We ran PBEsol on O2Si (I41/amd) (remark: without LO-TO splitting) and found that its highest zone-center phonon is 923 cm⁻¹. Experimentally, O2Si (rutile (stishovite), P42/mnm) has a highest zone-centre phonon of 967 cm⁻¹ (Raman scattering).